FeMn₂MgO₄ [Pc, No. 7] / r2SCAN+U / volume per atom: 10.4 Å³ per atom
KCaF3 [Pnma] / r2SCAN meta-GGA / volume per atom: 16.6 Å³ per atom
1T-zirconium diselenide / r2SCAN+rVV10 / theoretical minimum direct band gap: 1.34 eV; vs experiment: smallest direct gap = 1.61 eV
cesium hexachloroniobate(V) [Fm3̄m, No. 225] / DFT (PBE) / E_f: -1.53 eV/atom
BiTlK₂ [Fm3̄m, No. 225] / HSE06 hybrid DFT / theoretical minimum direct band gap: 0.88 eV
LaYSeS2 [Cmc21] / r2SCAN+rVV10 / net magnetization: 0.00 Bohr magnetons per atom
NiFeMnH₃ [Cmmm, No. 65] / r2SCAN meta-GGA / theoretical VBM–CBM gap: 0.00 eV
MnGeN2 [I-42d], element: Mn / PBEsol+U+V (U and V by linear response) / PBEsol+U+V max. site moment: 4.02 μ_B
gamma-GeSe [P63mc] / r2SCAN+rVV10 / net magnetization: 0.00 Bohr magnetons per atom
nickel trichloride [Fdd2, No. 43] / DFT (PBE) / largest local moment: 1.37 μ_B / magnetization: 0.00 T / energy of the lowest non-ferromagnetic order relative to the ferromagnetic state: -3 meV per magnetic atom
Ag₂CsSb [I4₁/amd, No. 141] / HSE06 hybrid DFT / theoretical VBM–CBM gap: 1.39 eV
CuMgAs [Pmmm, No. 47] / r2SCAN meta-GGA / net magnetization: 0.00 Bohr magnetons per atom
BaAl2O(BO3)2 [C2], no spin / r2SCAN meta-GGA / B0: 42 GPa
Gd3Ni2 [Cmcm] / DFT (PBE) / largest local moment: 6.98 μ_B / magnetization: 0.00 T / spin polarization ratio at the Fermi energy (absolute value): 0.0 % / energy of the lowest non-ferromagnetic order relative to the ferromagnetic state: -10 meV per magnetic atom; vs experiment: Gd3Ni2 (C2/m): net moment = 4.2 μB/atom (at 5 K, by magnetisation, on a polycrystal)
AcLiF₄ [I4₁/a, No. 88] / r2SCAN+rVV10 / net magnetization: 0.00 Bohr magnetons per atom
CuCo₂C₃N₃ [Cmc2₁, No. 36] / r2SCAN meta-GGA (remark: the magnetic order is undecided) / net magnetization: 0.00 Bohr magnetons per atom
V₃Cr₂Ba₂O₉ [P4/mmm, No. 123] / DFT (PBE) / net magnetization: 0.01 Bohr magnetons per atom
BeLi₃F₅ [Pmn2₁, No. 31] / r2SCAN meta-GGA / theoretical VBM–CBM gap: 8.70 eV
CsCoFeF7 [P4mm] / r2SCAN+U / mass per unit volume: 4.06 g cm⁻³
half-Heusler lithium zinc arsenide / r2SCAN meta-GGA / theoretical minimum direct band gap: 1.22 eV; vs experiment: band gap = 1.51 eV
zirconium tetraiodide [C2/c, No. 15] / r2SCAN+rVV10 / E_f: -1.06 eV/atom; vs experiment: ZrI4 (phase not stated): formation enthalpy = -115.1 kcal/mol (single crystal, 298.15 K)
ReGd₂C₂ [Pnma, No. 62] / r2SCAN meta-GGA / mass per unit volume: 10.22 g cm⁻³ / cohesive energy of the solid: 6.64 eV/atom / electronic density of states at the Fermi level N(EF): 0.19 per eV per atom
Np2Ir2Si [I4/mmm] / r2SCAN meta-GGA / largest local moment: 2.56 μ_B / magnetization: 0.00 T / spin polarization ratio at the Fermi energy (absolute value): 0.0 % / energy of the lowest non-ferromagnetic order relative to the ferromagnetic state: -100 meV per magnetic atom
orthorhombic yttrium manganite / PBE+U / largest local moment: 3.38 μ_B / magnetization: 0.79 T / energy of the lowest non-ferromagnetic order relative to the ferromagnetic state: 10 meV per magnetic atom; vs experiment: ordered moment = 3.1 μB (orthorhombic, for Mn, helical magnetic structure, neutron diffraction); YMnO3 (hexagonal, P63cm): saturation moment per atom = 0.04 μB (in a saturating field, average per Mn over oxygen-deficient strained film on Al2O3 with coexisting ferromagnetic and antiferromagnetic regions, SQUID magnetometry)
BaCdAu₂C₆N₆ [C2/m, No. 12] / r2SCAN meta-GGA / net magnetization: 0.00 Bohr magnetons per atom
UO₂F [P2₁/m, No. 11] / r2SCAN+rVV10 / E_f: -3.62 eV/atom
BiCsTe₂ [R3̄m, No. 166] / HSE06 with spin-orbit coupling / ΔEg (smallest vertical gap minus band gap, HSE06 with SOC): 0.14 eV / Eg(HSE06) − Eg(HSE06+SOC): 0.81 eV
SnRb₂O₂ [P2₁2₁2₁, No. 19] / HSE06 hybrid DFT / theoretical minimum direct band gap: 3.08 eV
RuMnF₆ [R3̄, No. 148] / r2SCAN meta-GGA / volume per atom: 12.9 Å³ per atom
Sr3Cd2Zn4Ga6 [I4/mmm] / r2SCAN meta-GGA / volume per atom: 21.2 Å³ per atom
alpha-iodic acid / r2SCAN+D4 / mass per unit volume: 4.79 g cm⁻³ / energy relative to competing phases: 0 meV/atom; vs experiment: density = 4.63 g/cm³ (single crystal, 293 K, ultrasonic velocity)
zinc-blende manganese sulfide / r2SCAN+rVV10 fit to orders, mean field / mean-field Néel temperature T_N from energy mapping: 485 K